First-principles data

Calculations on PdAuSn₆Bi₂ (P2, #3) (+1.2% biaxial strain parallel to (100)) with rev-vdW-DF2 (remark: doubtful) yield a density of states within about 0.2 eV of the Fermi level of 0.376 states/eV per atom.
Calculations on Hf₃Ta₃BC₅ (Cm, #8) with GGA-PBEsol yield a density of states within about 0.4 eV of the Fermi level of 0.269 states/eV per atom.
Calculations on TaWO₄ (Cmmm, #65) (-1% biaxial strain parallel to (001)) with GGA-PBE yield a volume of 11.5 Å³ per atom.
With GGA-PBE, we obtain for Zn₂Sc₂O₅ (P6₃/mmc, #194) an energy of formation of -2.52 eV per atom.
With GGA-PBEsol, we obtain for CdGePAs (R3m, #160) (-3% [0001] uniaxial strain) a mean transverse strain of 0.982 %.
With GGA-PBE, we obtain for MgHgSeTe (Pmm2) a hole mass (harmonic mean over directions) of 0.134 m_e.
With LDA, we obtain for NaLi₅Sb₂ (P3m1, #156) a theoretical smallest direct gap of 1.358 eV.
Calculations on GaAl₇ (R3̄m, #166) with PBE+D3 (remark: doubtful: it includes the strain energy of another functional's geometry) yield an energy of formation of 0.01 eV per atom.
With GGA-PBEsol, we obtain for Pd2InBi (Pmn21) (on the lattice of Pd2InSb) a density of states within about 0.2 eV of the Fermi level of 0.297 states/eV per atom.
Calculations on B1 lanthanum monoselenide with PET-OMAD-S (machine-learned potential) yield a volume of 27.3 Å³ per atom. Experiment gives LaSe (Fm-3m) a volume of 27.60 Å³/atom (diffraction).
Calculations on CoPdF₄ (Cmmm, #65) (+1.5% (001) biaxial strain, out-of-plane dimension fixed) with GGA-PBE yield a mean distance to the nearest neighbour of 2.057 Å, a shortest distance from F to its first shell of neighbours of 1.988 Å and a longest distance from F to its first shell of neighbours of 2.267 Å.
Calculations on Hf3ZrCN3 (Pmm2) with PW91 yield a density of states within about 0.2 eV of the Fermi level of 0.290 states/eV per atom.
With MS2, we obtain for lanthanum aluminum oxide (LaAlO₃) (I4/mcm, #140) a hole mass (harmonic mean over directions) of 1.401 m_e.
Calculations on W₂MoO₉ (Cmmm, #65) (+1.5% [001] uniaxial strain) with HSE06@PBE yield a theoretical band gap of 1.82 eV.
With r²SCAN, we obtain for TlTi₅S₈ (C2/m, #12) (+1.2% biaxial strain parallel to (001)) a lattice constant a of 18.03 Å, a lattice constant b of 3.473 Å, a lattice constant c of 8.802 Å, a density of 4.365 g/cm³, a mean distance to the nearest neighbour of 2.497 Å and a shortest distance from S to its first shell of neighbours of 2.390 Å.
Calculations on α-quartz SiO2 (P3221) (+2% uniaxial strain along [0001]) with non-SCC DFTB (tight binding) yield a volume of 12.5 Å³ per atom. Experimentally, unstrained SiO2 (P3221) has a volume of 12.54 Å³/atom (diffraction).